Q: What does RPBE give for trigonal Bi2Mg3?
A: The lattice constant a is 4.763 Å and the lattice constant c is 7.514 Å.
Experimentally, it has a = 4.675, c = 7.39 Å (hexagonal).

Q: What does AM05 give for Li2SO4·H2O [P2_1, No. 4]?
A: The lattice constant a is 5.550 Å, the lattice constant b is 4.865 Å, the lattice constant c is 8.259 Å and the cell angle β is 106.82 degrees.
In experiments on it, a = 5.448, b = 4.834, c = 8.141 Å (single crystal, 90 K, single-crystal X-ray diffraction, on the paper's own axes).